Computed values

When TiWAl (No. 187) is calculated with EAM (force field), the Voigt–Reuss–Hill shear modulus is 24.97 GPa, the Young's modulus (Voigt–Reuss–Hill average) is 70.56 GPa, the C11 is 215.4 GPa, the C12 is 122.4 GPa, the C13 is 66.45 GPa and the C33 is 273.9 GPa.
We ran CHGNet 0.3.0 (machine-learned potential) on rutile VO2 (P42/mnm) (remark: doubtful: it relaxed to a cell whose proportions differ from the given one's by over 8%) and found that its bulk modulus B is 209 GPa. Measurements on VO2 (monoclinic M1, P21/c) find a bulk modulus of 213 GPa (300 K, high-pressure powder XRD).
We ran PBE+D3(BJ) on In8Te3Se3S2 (No. 6) and found that its mean atomic volume is 31 Å^3/atom.
When Ge3HfTi2O9 (No. 99) is calculated with GGA-PBE, the mean atomic volume is 13 Å^3/atom.
When LaScBi2O6 (No. 146) is calculated with GGA-PBE, the lattice parameter a is 6.039 Å, the unit-cell edge length c is 15.16 Å, the mass per unit volume is 7.260 g/cm3 and the average nearest-neighbor distance is 2.213 Å.
We ran SevenNet-l3i5 (machine-learned potential) on CsErSe4 (No. 125) (+0.8% uniaxial strain parallel to [001]) (remark: not the ground state) and found that its mean atomic volume is 30 Å^3/atom.
We ran r²SCAN on cubic Li3Bi (Fm-3m) and found that its wavenumber of the lowest-lying optical phonon at the Brillouin zone centre (negative if imaginary) is 155.0 1/cm.
When B2 RuAl (No. 221) is calculated with GGA-PBE, the E_f is -0.6 eV/atom. In experiments on RuAl (Pm-3m), the formation enthalpy is -120 kJ/mol.